{"compound": "Sr2TiO4", "space_group": "Immm", "system": "neutral O vacancy (site 3 of 3), under -0.75% of biaxial strain in the (100) plane, 35-atom cell", "method": "r2SCAN", "remark": "doubtful: the moment doesn't fit the electron count, so bands are partly filled on this k-mesh", "net spin magnetisation per cell [μ_B]": 1.778, "largest local magnetic moment (spin contribution) [μ_B]": 0.163}
{"compound": "Ti₂C (112̄0) surface", "space_group": "#166", "system": "film thickness 6.1 Å", "method": "PBEsol", "surface energy γ [J m-2]": 3.20}
{"compound": "Zn₅V₄", "space_group": "#139", "system": "In atom occupying a Zn lattice site (8-fold site), with 10% indium", "method": "WC", "remark": "doubtful: the average over energy may be far from the value at the Fermi level itself, and can even change the other way", "electronic density of states near the Fermi level (within about 0.4 eV) [states/eV per atom]": 0.610}
{"compound": "GeSi2N4", "space_group": "P21/m", "method": "PBE0@PBE", "calculated E_g (direct) [eV]": 5.992}
{"compound": "Sn₂Si", "space_group": "#74", "system": "As atom occupying a Sn lattice site (next to 4 Sn), 1-in-20 replacement", "method": "MS2", "electronic density of states near the Fermi level (within about 0.4 eV) [states/eV per atom]": 0.144}
{"compound": "cubic TaC (110) surface", "system": "film thickness 7.8 Å", "experiment": "TaC (phase not stated): mean surface energy 1.29 J/m² (1373 K)", "method": "r2SCAN", "surface energy γ [J m-2]": 3.50}
{"compound": "tetragonal WSi₂ (110) surface", "space_group": "#139", "system": "film thickness 9.0 Å", "experiment": "WSi2 (I4/mmm): work function 4.62 eV", "method": "AM05", "WF [eV]": 4.31}
{"compound": "C15 ZrZn2", "space_group": "Fd-3m", "system": "Y substituting for Zr, 1 in 8", "method": "PET-MAD-S 1.6 (machine-learned potential)", "substitutional energy [eV]": 0.17}
{"compound": "InBr", "space_group": "#63", "system": "sheet, 1L", "experiment": "bulk InBr (Cmcm): smallest direct gap 2.33 eV (2 K, polarised reflection)", "method": "vdW-DF2", "calculated E_g (direct) [eV]": 2.695}
{"compound": "alpha-GeTe (112̄0) surface", "system": "film thickness 10.4 Å", "experiment": "bulk GeTe (distorted rock salt, R3m): band gap 0.6 eV", "method": "PBEsol", "calculated bandgap [eV]": 0.52}
{"compound": "Cu₆KRbS₄", "space_group": "#8", "method": "PBEsol", "calculated bandgap [eV]": 0.46}
{"compound": "MoHfN₂ (112̄0) surface", "space_group": "#187", "system": "film thickness 8.9 Å", "method": "SevenNet-l3i5 (machine-learned potential)", "surface energy γ [J m-2]": 1.49}
{"compound": "NbBiCl₈", "space_group": "#3", "method": "optB86b-vdW", "calculated bandgap [eV]": 1.72}
{"compound": "Al₄GaP₅", "space_group": "#82", "system": "Si atom occupying a P lattice site (next to 4 Al), 1-in-15 replacement", "method": "PBEsol", "substitutional energy [eV]": 2.69}
{"compound": "TiGeSi₂N₄O₂", "space_group": "#1", "method": "HSE06", "remark": "doubtful: it includes the strain energy of another functional's geometry", "ΔE_mix vs. Cm GeSiN₂O and Cm TiSiN₂O [meV per atom]": 22.64}
{"compound": "LuVAs2Cl2", "space_group": "Pm", "method": "PET-OMat-S (machine-learned potential)", "remark": "doubtful: it includes the strain energy of another functional's geometry", "enthalpy of formation [eV per atom]": -0.92}